Simulation summary

With PET-OMAD-S (machine-learned potential), we obtain for monoclinic Ga2AlP2Sb [Cm] a ΔEf of -0.32 eV per atom.
With HSE06+D3(BJ), we obtain for 1T-PdS2 [P-3m1] a density of states within about 0.4 eV of the Fermi energy of 0.220 states/eV per atom and an ω_max(Γ) of the simulation cell of 368.6 cm⁻¹.
Calculations on monoclinic Ca3Sn2PbTe6 [C2/m] with HSE06 yield an average volume per atom of 32.8 Å³ per atom.
With r2SCAN, we obtain for trigonal CaCd2O3 [P-3m1] a computed E_gap of 1.43 eV.
With PBEsol, we obtain for rhombohedral Sc3C2 [R-3c] a transverse acoustic velocity vT in polycrystalline form of 4.301 km s⁻¹ and a θD from the mean sound velocity of 581.0 K.
Calculations on monoclinic Cu4Zr2Se3S3 [Cm] with HISS yield a hole eff. mass (directional harmonic avg.) of 0.803 m_e and an ω_max(Γ) of the simulation cell of 384.7 cm⁻¹.
With rVV10, we obtain for AuTlBr4 [C2/m] (-2.25% biaxial strain in the (010) plane, other dimensions held) a strain energy of 4.492 meV atom⁻¹ and a half-trace of the in-plane stress tensor (compression negative) of -1.023 GPa.
Calculations on rhombohedral V2W2O11 [R-3m] (on the lattice of Ta2W2O11) with DD-r2SCANH yield a computed E_gap of 1.92 eV.
Calculations on tetragonal HfZrGe2O8 [I-4m2] (+1.5% biaxial strain in the (100) plane) with r2SCAN yield a unit-cell edge length c of 6.361 Å, a D_calc of 6.294 g/cm3, an average nearest-neighbour interatomic distance of 1.813 Å, a shortest Zr–neighbor distance in the first coordination shell of 2.112 Å, a d_max from Zr to its first coordination shell of 2.352 Å and an out-of-plane strain ε⊥ for the (100) orientation of -0.891 %.
With LDA, we obtain for orthorhombic Sc2Pd2AgAu [Amm2] a density of states within about 0.4 eV of the Fermi energy of 0.544 states/eV per atom.
Calculations on monoclinic SrPb5Te6 [C2/m] (at 1.5 GPa) with r2SCAN yield a lattice parameter a of 7.958 Å, a b of 13.78 Å, a unit-cell edge length c of 7.958 Å, a D_calc of 7.625 g/cm3, an average nearest-neighbour interatomic distance of 3.231 Å and a shortest Te–neighbor distance in the first coordination shell of 3.222 Å.
Calculations on tetragonal CdAs2 [I4122] with PBEsol yield a computed E_gap of 0.25 eV. As measured, CdAs2 (I4122) has a band gap of 0.99 eV (300 K, optical absorption).
With PBEsol, we obtain for tetragonal Ca2AgGaTe4 [I-42m] (remark: doubtful) a static relative permittivity of 9.4.
Calculations on rhombohedral CdGaSbTe [R3m] (+2.25% biaxial strain in the (0001) plane) with LDA yield an average volume per atom of 31.1 Å³ per atom.
Calculations on rhombohedral CaLu2SnO6 [R3] with r2SCAN (remark: doubtful) yield a hole eff. mass (directional harmonic avg.) of 4.284 m_e.
With PBEsol, we obtain for rhombohedral CuSc2O [R3m] (+1.5% biaxial strain in the (0001) plane) (remark: without LO-TO splitting) a highest-frequency Γ mode without LO–TO splitting of 360 cm⁻¹.
Calculations on rhombohedral Ba4SrTe5 [R-3m] (+3.6% uniaxial strain along [0001]) with rev-vdW-DF2 yield a computed E_gap of 1.43 eV.
Calculations on PtNi4 [I4/m] with PBEsol+SOC yield a magnetic moment of 0.56 μB per atom.
With r2SCAN, we obtain for cubic TiNbMn4 [F-43m] (remark: doubtful) a ΔEf of -0.04 eV per atom.
Calculations on orthorhombic Be4TeSe3 [Amm2] with PBEsol yield a computed E_gap of 2.18 eV.
Calculations on cubic Hf2NiIr [Fm-3m] with r2SCAN-L yield an average volume per atom of 16.8 Å³ per atom.
With rSCAN, we obtain for MnP-type PdGe a density of states within about 0.4 eV of the Fermi energy of 0.261 states/eV per atom.
With PBEsol, we obtain for tetragonal SrLa2Zn3 [P4/mmm] a density of states within about 0.2 eV of the Fermi energy of 0.815 states/eV per atom, a G_Hill of 25.40 GPa, a modulus of elasticity (Hill average) of 63.63 GPa, an elastic modulus C11 of 65.60 GPa, an elastic modulus C12 of 33.04 GPa and an elastic modulus C13 of 29.69 GPa.
With PBEsol, we obtain for tetragonal CuAgB2S4 [I-4] (+2.4% biaxial strain in the (100) plane, other dimensions held) (remark: without LO-TO splitting) a highest-frequency Γ mode without LO–TO splitting of 614 cm⁻¹.